Simulation summary

PBE run on HoNiGa4 (Cmcm) finished: cell parameter a = 4.100 Å, length of lattice vector b = 15.24 Å, unit cell dimension c = 6.583 Å; vs experiment: a = 4.053, b = 15.16, c = 6.545 Å (diffraction, on the paper's own axes)
PBEsol run on TiSn3S6Se2 (Cm), +1.2% biaxial strain in the (001) plane finished: cell parameter a = 12.51 Å, length of lattice vector b = 7.599 Å, unit cell dimension c = 7.179 Å, D_calc = 4.432 g/cm3, avg. NN distance rNN = 2.507 Å, minimum first-shell distance around S = 2.343 Å
r²SCAN run on NaCl-type NaBr finished: cell parameter a = 5.939 Å, D_calc = 3.263 g/cm3, avg. NN distance rNN = 2.969 Å; vs experiment: a = 5.973 Å (cubic, 298 K, asymmetric X-ray film method), density 3.2 g/cm³ (single crystal, 293 K)
PBEsol run on KLiMn3Se6 (C2), at 12 GPa finished: cell parameter a = 5.628 Å, length of lattice vector b = 10.12 Å, unit cell dimension c = 6.861 Å, D_calc = 6.189 g/cm3, avg. NN distance rNN = 2.408 Å, ⟨dNN⟩ (Se site, 3-fold coordination) = 2.372 Å
r²SCAN run on Zr3WMo2N6 (P3m1), at 15 GPa finished: cell parameter a = 2.943 Å, unit cell dimension c = 17.09 Å, D_calc = 9.502 g/cm3, avg. NN distance rNN = 2.199 Å, minimum first-shell distance around Mo = 2.163 Å, longest Mo–neighbour distance in the first coordination sphere = 2.204 Å
PBE run on rhombohedral LaGaO3 (R-3c), +1.5% uniaxial strain along [0001] finished: cell parameter a = 5.577 Å, unit cell dimension c = 13.66 Å, D_calc = 6.948 g/cm3, avg. NN distance rNN = 2.088 Å, minimum first-shell distance around La = 2.408 Å, longest La–neighbour distance in the first coordination sphere = 2.408 Å; vs experiment: unstrained LaGaO3 (R-3c): a = 5.543, c = 13.433 Å (diffraction); unstrained LaGaO3 (perovskite, Pnma): density 7.208 g/cm³ (from unit-cell volume)
PBE+U run on EuCu12Zn (Fm-3c) finished: cell parameter a = 11.71 Å
PBEsol run on ZrTi2N3 (P-3m1), +1.5% biaxial strain in the (0001) plane finished: cell parameter a = 3.109 Å, unit cell dimension c = 7.403 Å, D_calc = 6.136 g/cm3, avg. NN distance rNN = 2.162 Å, minimum first-shell distance around Zr = 2.245 Å, longest Zr–neighbour distance in the first coordination sphere = 2.245 Å
PBE run on Mn4ZnO8 (C2/m), +1.6% biaxial strain in the (001) plane finished: cell parameter a = 10.16 Å, length of lattice vector b = 5.948 Å, unit cell dimension c = 6.027 Å, D_calc = 4.557 g/cm3, avg. NN distance rNN = 1.955 Å, minimum first-shell distance around O = 1.918 Å
PBEsol run on Sn2Ge5Si (I-42m), -2% biaxial strain in the (001) plane finished: cell parameter a = 5.734 Å, unit cell dimension c = 11.98 Å, D_calc = 5.302 g/cm3, avg. NN distance rNN = 2.471 Å, minimum first-shell distance around Si = 2.419 Å, longest Si–neighbour distance in the first coordination sphere = 2.420 Å
PBEsol run on InSnO3Br (Pmmm) finished: cell parameter a = 3.596 Å, length of lattice vector b = 4.001 Å, unit cell dimension c = 6.594 Å, D_calc = 6.325 g/cm3, avg. NN distance rNN = 2.116 Å, minimum first-shell distance around In = 2.001 Å
PBEsol run on MoReS2Se2, free-standing 2D crystal finished: cell parameter a = 3.139 Å, length of lattice vector b = 5.546 Å, avg. NN distance rNN = 2.420 Å, thickness between the outermost atoms = 3.433 Å, minimum first-shell distance around Se = 2.500 Å, longest Se–neighbour distance in the first coordination sphere = 2.569 Å